HSE06 predicts that a (112̄0)-oriented film of Ga₄BP₄Sb (approximately 8 Å thick, indexed in the ordered unit cell, with N on the outermost P sites) has a calculated band gap of 0.90 eV. HSE12 predicts that the (110) surface of Mg3Pb4Se7 [C2/m] (8.0 Å film) has a calculated band gap of 2.74 eV. HSE06 predicts that PbSn₂ZnS₄ [P1] has a calculated band gap of 1.25 eV. AM05 predicts that the (11-20) surface of Cd4ZnSe2Te3 [R3m] (4.4 Å film) has a calculated band gap of 2.30 eV. HSEsol predicts that the (112̄0) facet of BaGa [P6₃/mmc] (film thickness 14.0 Å) has a calculated band gap of 0.00 eV. HSE06 gives the (001) facet of ScGa₂AlO₆ [C2/c] (film thickness 5.2 Å) a calculated band gap of 4.40 eV. HSE06 gives the (110) surface of AgCu6 [Immm] (8.4 Å film) a calculated band gap of 0.00 eV. Measurements on bulk PbS0.5Se0.5 (alloy, Fm-3m) find a band gap of 0.33 eV (300 K). HSE06 predicts that the (110) facet of Pb₂SSe [I4₁/amd] (film thickness 10.6 Å) has a calculated band gap of 0.48 eV. HSE06+D3(BJ) gives a two-dimensional structure of BiIn₃Sb₂Te₉ [Cm] (2L) a calculated band gap of 0.52 eV. HSE06 gives the (100) surface of CsAg3Se2 [C2/m] (22.8 Å film) a calculated band gap of 0.86 eV. r2SCAN+SOC predicts that InCu₃Au₄Sn₄ [C2/m] has a calculated band gap of 0.00 eV. HSEsol gives the (010) facet of Sr₃Au₂Ga₄ [C2/m] (film thickness 6.7 Å) a calculated band gap of 0.00 eV. HISS predicts that the (110) facet of Ti₃FeRh₂ [P4/mmm] (film thickness 8.2 Å) has a calculated band gap of 0.00 eV. HISS predicts that the (010) facet of ZrTi₅C₆ [C2/m] (film thickness 4.6 Å) has a calculated band gap of 0.00 eV. LAK gives GaBN₂ [Amm2] a calculated band gap of 3.31 eV. PBEsol+D3(BJ) predicts that the (11-20) surface of BaBePH [P3m1] (17.9 Å film) has a calculated band gap of 1.37 eV. HSE06 predicts that Ta₂Re₃W₂ [Cm] has a calculated band gap of 0.00 eV. HSE06 predicts that the (110) facet of RbCuC₂ [P4/mmm] (film thickness 12.6 Å) has a calculated band gap of 3.11 eV. PBEsol+DMFT predicts that a (100)-oriented film of Zr₂Ni₂Sb (slab thickness of about 10 Å, surface indexed in the ordered cell) has a calculated band gap of 0.00 eV. PBEsol predicts that a (110)-oriented film of magnesium fluoride (thickness t ≈ 10 Å) has a calculated band gap of 5.87 eV. HSE06 predicts that LaZr2Ir2 [I4/mmm] has a calculated band gap of 0.00 eV. HSEsol gives the (010) facet of Cs₂Zn₂STe₂ [C2/m] (film thickness 11.0 Å) a calculated band gap of 2.75 eV. HSE06 gives Ta₂Co₃Sn [P6₃/mmc] a calculated band gap of 0.00 eV. HSE12s predicts that the (010) facet of Sr₂AgAl [P2₁/m] (film thickness 4.7 Å) has a calculated band gap of 0.00 eV.